FePSe (P21/c) was studied in B1WC, where its theoretical smallest direct gap equals 1.618 eV.

CaNiF<sub>6</sub> (R-3, rhombohedral) (ε<sub>biax</sub> = +3.6% in the (11-20) plane, all other strains zero) was studied in HSE06 hybrid DFT, where its theoretical smallest direct gap equals 4.344 eV, its median photon energy hν for optical transitions equals 6.907 eV, its strain energy E<sub>s</sub> equals 4.631 meV per atom and its mean biaxial stress (tension positive) equals 1.961 GPa.

Within HSE06 hybrid DFT, Cs<sub>2</sub>TaOBr<sub>5</sub> (I4mm, tetragonal) is found to have a theoretical smallest direct gap of 3.217 eV.

Within DFT-LDA, Sr3Ca3SeTeS4 (C2, #5) is found to have a theoretical smallest direct gap of 2.232 eV.

Within B1WC, MgCuAlTe<sub>3</sub> (Cm, monoclinic) is found to have a theoretical smallest direct gap of 1.860 eV.

Within TASK, Al<sub>6</sub>P<sub>2</sub>AsSb<sub>3</sub> (P3m1, trigonal) is found to have a theoretical smallest direct gap of 1.387 eV.

Within r2SCAN+D3(BJ), C<sub>10</sub>H<sub>8</sub>N<sub>2</sub> (P2<sub>1</sub>/c, monoclinic) (under uniaxial strain of +2% in the [001] direction) is found to have a theoretical smallest direct gap of 3.344 eV.

ordered Hf<sub>0.25</sub>Zr<sub>0.75</sub>O<sub>2</sub> (I-42m, tetragonal) (biaxially strained by +0.75% in the (100) plane) was studied in HSE06 hybrid DFT, where its theoretical smallest direct gap equals 5.736 eV and its median photon energy hν for optical transitions equals 9.851 eV.

Within HSE06 hybrid DFT, BeHgZn2S3Se (Cm, #8) is found to have a theoretical smallest direct gap of 2.150 eV and a hole effective mass (harmonic mean over directions) of 0.477 m_e.

Within sX-LDA, ordered GaTe<sub>0.5</sub>Se<sub>0.5</sub> (P3m1, trigonal) is found to have a theoretical smallest direct gap of 0.900 eV and a hole effective mass (harmonic mean over directions) of 0.222 m_e. In experiments on GaTe0.5Se0.5 (alloy, monoclinic, C2/m), the band gap is 1.8 eV (nanostructure, photoluminescence).

Within B3PW91, In<sub>4</sub>Ga<sub>3</sub>P<sub>6</sub>Sb (R3m, rhombohedral) is found to have a theoretical smallest direct gap of 0.736 eV.

antifluorite Rb<sub>2</sub>O (P = 2 GPa) was studied in TASK, where its theoretical smallest direct gap equals 4.599 eV.

Within HSE06 hybrid DFT, Zn<sub>5</sub>CdSiO<sub>8</sub> (Immm, orthorhombic) is found to have a theoretical smallest direct gap of 2.430 eV and a median photon energy hν for optical transitions of 10.97 eV.

Pb<sub>3</sub>STe<sub>2</sub> (Immm, orthorhombic) was studied in GLLB-SC, where its theoretical smallest direct gap equals 1.166 eV.

Within HSE06 hybrid DFT, delafossite CuInO<sub>2</sub> (under +1.12% shear between [0001] and [11-20]) is found to have a theoretical smallest direct gap of 2.647 eV, a strain energy E<sub>s</sub> of 0.103 meV per atom and a shear stress of 0.216 GPa.

An atomically thin sheet of B<sub>2</sub>NP was studied in HSE06 hybrid DFT, where its theoretical smallest direct gap equals 2.811 eV.